Simulation summary

Compound  Space group  System  Theory  Remark  Result  observed
WC-type VN  P-6m2  -  PBEsol  -  crystal density 6.471 g/cm³; ⟨d$_{NN}$⟩ 2.041 angstrom; lattice parameter a 2.710 angstrom; c-axis lattice parameter 2.621 angstrom; avg. NN distance at the V site (6 neighbors) 2.041 angstrom  VN (cubic, Fm-3m): density = 6.04 g/cm³
half-Heusler TiCoSb  -  [110] axis strained uniaxially by -1.2%  r²SCAN  -  crystal density 7.612 g/cm³; ⟨d$_{NN}$⟩ 2.516 angstrom; shortest Ti nearest-neighbour distance 2.512 angstrom; distance from titanium to the furthest atom in its first coordination sphere 2.548 angstrom; average transverse strain 0.343 %  -
PtNiSi2  P21/m  Pm order with 50% unlike pairs  PBE  -  crystal density 9.297 g/cm³; ⟨d$_{NN}$⟩ 2.349 angstrom  -
ordered In$_{0.5}$Sc$_{0.5}$N  P3m1  -  LDA  -  crystal density 5.412 g/cm³; ⟨d$_{NN}$⟩ 2.094 angstrom; lattice parameter a 3.511 angstrom; c-axis lattice parameter 5.399 angstrom; avg. NN distance at the Sc site (4 neighbors) 2.086 angstrom  -
BaGa$_{5}$  P6/mmm  -  PBEsol  -  crystal density 6.125 g/cm³; ⟨d$_{NN}$⟩ 2.841 angstrom; lattice parameter a 4.585 angstrom; c-axis lattice parameter 7.235 angstrom; mean first-shell distance ⟨R⟩ for the Ga site 2.857 angstrom  -
Fe$_{2}$Co$_{5}$Pt$_{3}$  P3m1  -  PBEsol  -  crystal density 13.37 g/cm³; ⟨d$_{NN}$⟩ 2.485 angstrom; lattice parameter a 2.614 angstrom; c-axis lattice parameter 20.81 angstrom; avg. NN distance at the Pt site (12 neighbors) 2.711 angstrom  -
zinc-blende FeN  F-43m  biaxial ε$_{∥}$ = +0.5%, (001) plane  PBE  -  crystal density 6.097 g/cm³; ⟨d$_{NN}$⟩ 1.835 angstrom; shortest Fe nearest-neighbour distance 1.835 angstrom; distance from iron to the furthest atom in its first coordination sphere 1.835 angstrom; ε$_{⊥}$ (normal to the (001) plane) -0.705 %  -
K2CuBiCl6  Fm-3m  -  PBEsol  -  crystal density 3.468 g/cm³; ⟨d$_{NN}$⟩ 2.700 angstrom; lattice parameter a 10.26 angstrom; avg. NN distance at the Bi site (6 neighbors) 2.693 angstrom  -
cubic CsPbF3  Pm-3m  +1% biaxial strain in the (001) plane  PBE  -  crystal density 5.535 g/cm³; ⟨d$_{NN}$⟩ 2.658 angstrom; shortest F nearest-neighbour distance 2.436 angstrom; distance from fluorine to the furthest atom in its first coordination sphere 2.472 angstrom; ε$_{⊥}$ (normal to the (001) plane) -0.465 %  unstrained CsPbF3 (Pm-3m): density = 6 g/cm³
CrTaO4  Cmmm  -  PBEsol  -  crystal density 7.667 g/cm³; ⟨d$_{NN}$⟩ 1.975 angstrom; lattice parameter a 6.453 angstrom; lattice constant b 6.557 angstrom; c-axis lattice parameter 3.040 angstrom; avg. NN distance at the Ta site (6 neighbors) 1.989 angstrom  -
NiAl$_{3}$  P-6m2  -  PBEsol  -  crystal density 4.087 g/cm³; ⟨d$_{NN}$⟩ 2.538 angstrom; lattice parameter a 2.812 angstrom; c-axis lattice parameter 8.286 angstrom; avg. NN distance at the Ni site (6 neighbors) 2.447 angstrom  NiAl3 (Pnma): density = 3.957 g/cm³ (X-ray)
Ir3NiSi8  Pmmm  -  PBE  -  crystal density 7.913 g/cm³; ⟨d$_{NN}$⟩ 2.414 angstrom; lattice parameter a 3.987 angstrom; lattice constant b 5.684 angstrom; c-axis lattice parameter 7.963 angstrom; avg. NN distance at the Ir site (8 neighbors) 2.470 angstrom  -
cubic perovskite CaSnO$_{3}$  -  -  PBE  -  crystal density 5.141 g/cm³; ⟨d$_{NN}$⟩ 2.197 angstrom; lattice parameter a 4.057 angstrom; avg. NN distance at the Sn site (6 neighbors) 2.029 angstrom  a = 3.945 Å (diffraction); CaSnO3 (perovskite type, Pnma): density = 5.572 g/cm³ (X-ray cell volume)
ZrTa3Si4  Pmm2  -  PBEsol  -  crystal density 9.603 g/cm³; lattice parameter a 3.393 angstrom  -
ordered In$_{0.2}$Ga$_{0.8}$Sb  I-4  -  PBEsol  -  crystal density 5.601 g/cm³; ⟨d$_{NN}$⟩ 2.667 angstrom; lattice parameter a 9.793 angstrom; c-axis lattice parameter 6.198 angstrom; avg. NN distance at the Sb site (4 neighbors) 2.684 angstrom  -
W$_{3}$CrB$_{8}$  P3m1  -  PBE  -  crystal density 10.73 g/cm³; ⟨d$_{NN}$⟩ 1.920 angstrom; lattice parameter a 2.995 angstrom; c-axis lattice parameter 13.75 angstrom; avg. NN distance at the Cr site (10 neighbors) 2.222 angstrom  -
AuNi2Sn  Ama2  -  PBEsol  -  crystal density 12.43 g/cm³; ⟨d$_{NN}$⟩ 2.583 angstrom; lattice parameter a 4.424 angstrom; lattice constant b 9.738 angstrom; c-axis lattice parameter 5.373 angstrom; avg. NN distance at the Ni site (12 neighbors) 2.730 angstrom  -
ordered Cd$_{0.5}$Zn$_{0.5}$Si$_{0.5}$Ge$_{0.5}$O$_{3}$  R3  -  PBEsol  -  crystal density 5.769 g/cm³; ⟨d$_{NN}$⟩ 1.861 angstrom; lattice parameter a 4.967 angstrom; c-axis lattice parameter 15.13 angstrom; avg. NN distance at the Si site (6 neighbors) 1.814 angstrom  -
FeSbI  Pmn2$_{1}$  -  PBEsol  -  crystal density 7.954 g/cm³; ⟨d$_{NN}$⟩ 2.516 angstrom; lattice parameter a 3.806 angstrom; lattice constant b 5.409 angstrom; c-axis lattice parameter 6.176 angstrom; avg. NN distance at the Sb site (3 neighbors) 2.505 angstrom  -
AgNiCu$_{2}$  P4mm  -  PBEsol  -  crystal density 9.818 g/cm³; ⟨d$_{NN}$⟩ 2.500 angstrom; lattice parameter a 2.686 angstrom; c-axis lattice parameter 6.883 angstrom; avg. NN distance at the Ag site (12 neighbors) 2.681 angstrom  -
FePtNi2  Fm-3m  -  PBE  doubtful: a missing or small moment may come from starting with too little spin, or none  crystal density 12.67 g/cm³; ⟨d$_{NN}$⟩ 2.503 angstrom; lattice parameter a 5.780 angstrom; avg. NN distance at the Pt site (8 neighbors) 2.503 angstrom  -
CrFeBAs  Pmn2$_{1}$  -  PBE  -  crystal density 7.032 g/cm³; ⟨d$_{NN}$⟩ 2.119 angstrom; lattice parameter a 3.021 angstrom; lattice constant b 6.206 angstrom; c-axis lattice parameter 4.877 angstrom; avg. NN distance at the As site (9 neighbors) 2.526 angstrom  -
GeO$_{2}$  Pccn  -  r²SCAN  -  crystal density 3.606 g/cm³; ⟨d$_{NN}$⟩ 1.727 angstrom; lattice parameter a 4.972 angstrom; lattice constant b 8.772 angstrom; c-axis lattice parameter 8.838 angstrom; avg. NN distance at the Ge site (4 neighbors) 1.734 angstrom  GeO2 (tetragonal, P42/mnm): density = 6.24 g/cm³
AgGaCl$_{2}$Br$_{2}$  C2/m  -  rev-vdW-DF2  -  crystal density 4.593 g/cm³; ⟨d$_{NN}$⟩ 2.531 angstrom; lattice parameter a 11.96 angstrom; lattice constant b 3.674 angstrom; c-axis lattice parameter 6.913 angstrom; interaxial angle β in the conventional cell 103.5 degrees  -